DFT-LDA gives InSbO3 [R3m] (at a pressure of 1.5 GPa) a calculated smallest direct gap of 3.629 eV. DD-RSH-CAM gives Cs2SrPb2Se4 [C2/m] (ε_biax = -1.5% in the (001) plane, all other strains zero) a calculated smallest direct gap of 2.102 eV. LAK gives ordered In0.5Ga0.5P0.5As0.5 [R3m] a calculated smallest direct gap of 0.808 eV. AM05 predicts that Sc2InN3 [Immm] (+1% uniaxial strain parallel to [100]) has a calculated smallest direct gap of 1.571 eV. LAK predicts that ordered AlP0.2Sb0.8 [I-4] (biaxial ε∥ = -1.2%, (001) plane) has a calculated smallest direct gap of 1.990 eV. HSE gives chalcopyrite ZnSnP2 [I-42d] a calculated smallest direct gap of 1.712 eV. As measured, it has a band gap of 1.68 eV. HSE predicts that CsAlSe3 [Cc] (biaxial ε∥ = +1.6%, (001) plane) has a calculated smallest direct gap of 2.931 eV. HSE gives ordered InPSTe2.5Se0.5 [P1] (+1% uniaxial deformation along [010], cell otherwise fixed) a calculated smallest direct gap of 1.455 eV. HSE predicts that TiFeTe [F-43m] has a calculated smallest direct gap of 2.694 eV. HSE06@PBE gives K2PdS2 [Immm] a calculated smallest direct gap of 2.851 eV. CAM-B3LYP predicts that TiSnPtS6 [P3m1] has a calculated smallest direct gap of 3.753 eV. GW (G0W0 from r2SCAN) gives BaYSe2F [P4/mmm] (biaxial ε∥ = -1%, (001) plane) a calculated smallest direct gap of 3.377 eV. HSE gives Li2TlI3 [P-4m2] (at a pressure of 3 GPa) a calculated smallest direct gap of 4.103 eV. HSE predicts that ordered AlP0.5Sb0.5 [R3m] (biaxial ε∥ = +1.2%, (0001) plane) has a calculated smallest direct gap of 1.012 eV. rVV10 predicts that Sn2Sc2Se5 [P-3m1] (remark: doubtful: the gap is so narrow that the bands may be crossed or inverted) has a calculated smallest direct gap of 0.580 eV. r2SCAN+D4 predicts that ordered Mg0.2Hg0.8S0.2Te0.8 [I-4m2] (biaxial ε∥ = -1.5%, (001) plane) (remark: doubtful: the gap is so narrow that the bands may be crossed or inverted) has a calculated smallest direct gap of 0.104 eV.